Computed values

Q: What does EAM (force field) give for MoNi (P4/nmm) (remark: doubtful: it relaxed to a cell whose proportions differ from the given one's by over 8%)?
A: The Voigt–Reuss–Hill shear modulus is 77.27 GPa, the Hill-averaged Young's modulus is 198.8 GPa, the second-order elastic constant C11 is 253.2 GPa, the second-order elastic constant C12 is 123.2 GPa, the second-order elastic constant C13 is 117.0 GPa and the second-order elastic constant C33 is 191.4 GPa.

Task: estimate the r2SCAN result for TiAl (P6̄m2).
Answer: a-axis length 2.871 angstrom and unit-cell parameter c 4.630 angstrom

Task: estimate the LAK result for AgIr3 (Pm-3m).
Answer: calculated E_gap 0.00 eV

Q: What does GLLB-SC give for Hf2ZrS6 (C2/m)?
A: The directionally averaged hole effective mass (harmonic mean) is 0.719 mₑ.

Task: estimate the PBE result for ZrPtGe2 (Pmn21) (remark: doubtful: it includes the strain energy of another functional's geometry).
Answer: E_f -0.56 eV/atom

Q: What does optB88-vdW give for the (001) surface of η-AuSn₄ (Ccce) (d_slab = 6.5 Å)?
A: The work function φ is 4.20 eV.

Task: estimate the LDA result for a two-dimensional structure of Hf₂ZrSe₃Te₃ (Cm) (layer number N = 1).
Answer: density of states within about 0.2 eV of the Fermi energy 0.204 states/eV per atom

Q: What does rev-vdW-DF2 give for the (112̄0) surface of AlBN₂ (R3m) (d_slab = 8.5 Å)?
A: The E_vac − E_CBM is 2.77 eV.

Q: What does PBE+rVV10L give for a neutral vacancy on the S sublattice in LuNaSSe (I4₁md) (simulation box of 32 atoms)?
A: The calculated largest gap near EF is 1.417 eV and the calculated HOMO-LUMO energy gap ΔEHL is 0.000 eV.

Q: What does MACE-MPA-0 (machine-learned potential) give for In₃P₂As (P3̄m1)?
A: The incompressibility is 73 GPa.

Task: estimate the PBE result for the (100) surface of Sc₃Pb (I4/mmm) (d_slab = 4.3 Å) (remark: doubtful: it includes the strain energy of another functional's geometry).
Answer: specific surface energy 1.05 J/m2

Task: estimate the PBE+D3(BJ) result for Mn₂VSbTe₅ (P3m1).
Answer: a-axis length 4.017 angstrom, unit-cell parameter c 16.27 angstrom, density 6.726 g cm⁻³, ⟨dNN⟩ 2.817 angstrom and average spacing between neighboring layers 16.27 angstrom

Task: estimate the PBEsol result for the (010) surface of GaNbO₄ (Cmmm) (d_slab = 13.4 Å).
Answer: ⟨dNN⟩ 1.942 angstrom, film thickness t from the outermost nuclear positions 12.74 angstrom and minimum nearest-neighbour distance 1.905 angstrom

Task: estimate the PBEsol result for CsCaI₂Br (Pmmm).
Answer: a-axis length 4.471 angstrom, lattice parameter b 5.550 angstrom and unit-cell parameter c 8.246 angstrom

Task: estimate the PBEsol result for Pb₃HgSeTe₃ (Amm2) (remark: doubtful).
Answer: Voigt–Reuss–Hill shear modulus 17.13 GPa, Hill-averaged Young's modulus 43.46 GPa, isotropic Poisson ratio (VRH) 0.268, longitudinal sound velocity vl (polycrystalline) 2.541 km/s, transverse acoustic velocity vT in polycrystalline form 1.430 km/s and Debye temperature from elastic constants 149.5 K

Q: What does SevenNet-0 (machine-learned potential) give for ordered In₀.₄Ga₀.₄Al₀.₂As (R3m)?
A: The Voigt–Reuss–Hill shear modulus is 21.30 GPa, the Hill-averaged Young's modulus is 56.09 GPa, the second-order elastic constant C11 is 82.85 GPa, the second-order elastic constant C12 is 37.56 GPa, the second-order elastic constant C13 is 32.49 GPa and the second-order elastic constant C33 is 87.91 GPa.

Task: estimate the SevenNet-0 (machine-learned potential) result for Nb₂VSnO₈ (Imm2).
Answer: incompressibility 145 GPa

Q: What does PET-MAD-S 1.6 (machine-learned potential) give for Bi₃SbSe₂Te₄ (Cm)?
A: The lowest optical phonon frequency at Γ (imaginary shown as negative) is 34.48 1/cm.

Task: estimate the PBE result for WMo2 (P-3m1).
Answer: a-axis length 4.478 angstrom, unit-cell parameter c 2.744 angstrom, density 13.09 g cm⁻³, ⟨dNN⟩ 2.741 angstrom and minimum nearest-neighbour distance 2.739 angstrom

Task: estimate the r2SCAN result for PbSc2SnO6 (R3).
Answer: E_f -2.68 eV/atom

Task: estimate the PBEsol result for a (110) film of TiAu (about 7 Å thick).
Answer: calculated E_gap 0.00 eV

Q: What does r2SCAN give for neutral interstitial H in ordered K₀.₂Na₀.₈Cl (Immm) (simulation box of 30 atoms)?
A: The calculated largest gap near EF is 3.051 eV and the calculated HOMO-LUMO energy gap ΔEHL is 3.051 eV.

Task: estimate the PBE result for BaFe₂S₃ (Cmcm).
Answer: calculated E_gap 0.00 eV
As measured, BaFe2S3 (Cmcm) has a band gap of 0.16 eV (Arrhenius fit of resistivity).

Q: What does PW91 give for CaMgCo₄O₈ (Amm2) (remark: doubtful)?
A: The directionally averaged hole effective mass (harmonic mean) is 4.173 mₑ.